DFT results

At the DFT-r2SCAN level, ZrTi2MoZn2 (space group Cmmm) (+1.5% uniaxial strain along [001]) shows a mean atomic volume of 17 Å^3/atom.
At the PBE0 level, ordered Si$_{0.5}$Ge$_{0.5}$O$_{2}$ (space group Cmmm) shows a calculated smallest valence-to-conduction band gap at the same k-point of 5.547 eV.
At the PET-OMAD-S+D3(BJ) (machine-learned potential) level, Sr3Ga2As4 (space group C2/c) (-1.6% biaxial strain in the (100) plane) shows a strain energy per atom of 4.224 meV per atom and an average in-plane stress (tensile positive) of -1.730 GPa.
At the DFT (LDA) level, ZrGe$_{3}$O$_{8}$ (space group C2/m) shows a formation energy from the elements of -2.4 eV per atom.
According to EAM (force field), Ag$_{5}$Pt (space group C2/m) has a compression modulus of 115 GPa.
According to BEEF-vdW, Cu$_{2}$Ba$_{3}$O$_{5}$ (space group Immm) has a DOS near E$_{F}$ (about ±0.2 eV) of 0.227 states/eV per atom.
According to DFT-r2SCAN, NiLiRb$_{2}$F$_{6}$ (space group Fm$\bar{3}$m) has a formation energy from the elements of -2.7 eV per atom.
According to rSCAN, Ta3Nb2Rh (space group P4/mmm) (+1.5% biaxial strain in the (001) plane) has a calculated energy band gap of 0.0 eV.
In the lab, SO2 (Aea2) at ambient pressure shows a volume of 18.45 Å³/atom (143 K, diffraction). At the r2SCAN+D3(BJ) level, sulfur(IV) oxide (space group Aea2) (at 3 GPa) shows a mean atomic volume of 14 Å^3/atom.
At the MACE-MPA-0+D3(BJ) (machine-learned potential) level, ordered Mg$_{0.6}$Hg$_{0.4}$Se$_{0.2}$Te$_{0.8}$ (space group R3m) shows a mean atomic volume of 33 Å^3/atom.
At the HSE06+D3(BJ) level, zinc tetracyanidoborate (space group P$\bar{3}$m1) shows a calculated energy band gap of 7.2 eV.
According to PET-OMat-S (machine-learned potential), MnMoAs (space group P4/nmm) has a total energy with respect to the F$\bar{4}$3m-ordered phase of 248.3 meV per atom.